Simulation summary

We ran PBE on In₂AlPSb₂ (P3m1) and found that its lowest optical-branch frequency at the BZ center (negative for an imaginary mode) is 37.56 cm-1.
When MgAl₂ (P-3m1) (constrained to the CdAl₂ lattice) is calculated with PBEsol, the lowest optical-branch frequency at the BZ center (negative for an imaginary mode) is 116.8 cm-1.
We ran PBE on beta-PbO₂ (P4₂/mnm) (-2% strain applied along the [001] axis) and found that its lowest optical-branch frequency at the BZ center (negative for an imaginary mode) is 32.84 cm-1.
We ran rSCAN on fluorite MgF2 (Fm-3m) (-3% uniaxial strain along [110], other dimensions held) and found that its lowest optical-branch frequency at the BZ center (negative for an imaginary mode) is 267.8 cm-1.
When SnSi₃ (R3m) (+1.5% axial strain along [11-20] at fixed cross-section) is calculated with GFN1-xTB (tight binding), the lowest optical-branch frequency at the BZ center (negative for an imaginary mode) is 58.91 cm-1.
When PbTi₂SnO₆ (Fm-3m) is calculated with PET-OMat-S (machine-learned potential), the lowest optical-branch frequency at the BZ center (negative for an imaginary mode) is -198.5 cm-1.
When a sheet of CoCl2 (+3.6% biaxial strain in its plane) is calculated with r2SCAN, the lowest optical-branch frequency at the BZ center (negative for an imaginary mode) is 154.2 cm-1.
We ran PBE on WSi (P-6m2) and found that its lowest optical-branch frequency at the BZ center (negative for an imaginary mode) is 325.8 cm-1.
When zinc blende HgSe (-2.4% equibiaxial strain in (111)) is calculated with PBEsol, the lowest optical-branch frequency at the BZ center (negative for an imaginary mode) is 133.1 cm-1.
We ran MACE-MPA-0+D3(BJ) (machine-learned potential) on 1T-HfSe2 (P-3m1) (-4.5% biaxial strain in the (0001) plane, other dimensions held) and found that its lowest optical-branch frequency at the BZ center (negative for an imaginary mode) is 141.7 cm-1.
When WRuIrCo (Pmmm) is calculated with optB88-vdW, the lowest optical-branch frequency at the BZ center (negative for an imaginary mode) is 85.04 cm-1.
We ran PBE+D3(BJ) on WMoO₄ (P-6m2) and found that its lowest optical-branch frequency at the BZ center (negative for an imaginary mode) is 26.66 cm-1.
We ran PBE on a two-dimensional crystal of ZrSe₂ and found that its lowest optical-branch frequency at the BZ center (negative for an imaginary mode) is 94.40 cm-1.
We ran PBEsol on zinc blende ZnSe (-2.25% equibiaxial strain in (110)) and found that its lowest optical-branch frequency at the BZ center (negative for an imaginary mode) is 216.1 cm-1.
When LiCrTe₂ (P-3m1) is calculated with PET-OMat-S (machine-learned potential), the lowest optical-branch frequency at the BZ center (negative for an imaginary mode) is 115.3 cm-1.
When Ba₂PCl (R-3m) (+4.5% strain applied along the [1-100] axis) is calculated with PBE, the lowest optical-branch frequency at the BZ center (negative for an imaginary mode) is 61.93 cm-1.
When Zr6AlSiC4 (P-6m2) is calculated with MACE-MPA-0 (machine-learned potential), the lowest optical-branch frequency at the BZ center (negative for an imaginary mode) is 62.86 cm-1.
We ran PBE on TiSiO4 (Cmmm) (+2% biaxial strain in the (001) plane) (remark: doubtful) and found that its lowest optical-branch frequency at the BZ center (negative for an imaginary mode) is -106.3 cm-1 and its average high-frequency dielectric constant is 5.806.
When NaBiF2Br2 (P4mm) (+2% biaxial strain in the (001) plane, other dimensions held) is calculated with PBEsol, the lowest optical-branch frequency at the BZ center (negative for an imaginary mode) is 12.36 cm-1.
When trigonal Se ([1-100]–[0001] shear strain: +6.75%) is calculated with PBE+D3(BJ), the lowest optical-branch frequency at the BZ center (negative for an imaginary mode) is 119.8 cm-1.
We ran rev-vdW-DF2 on SnNb₂S₆ (P-3m1) and found that its lowest optical-branch frequency at the BZ center (negative for an imaginary mode) is 30.17 cm-1.
When SrCaGaNbO6 (I-4) is calculated with MACE-MPA-0 (machine-learned potential), the lowest optical-branch frequency at the BZ center (negative for an imaginary mode) is -98.44 cm-1.
We ran PBEsol on delafossite CuAlO2 (R-3m) (-1.6% biaxial strain in the (0001) plane) and found that its lowest optical-branch frequency at the BZ center (negative for an imaginary mode) is 149.9 cm-1, its average high-frequency dielectric constant is 5.767, its static refractive index n(0) averaged over directions is 2.401 and its signed birefringence (nε − nω) is -0.361. As measured, unstrained CuAlO2 (R-3m) has an electronic permittivity of 3.6 (single crystal, along c, refractive index from interference fringes).
When hexagonal diamond Si (P63/mmc) (+0.8% uniaxial strain along [0001]) is calculated with LDA, the lowest optical-branch frequency at the BZ center (negative for an imaginary mode) is 98.71 cm-1.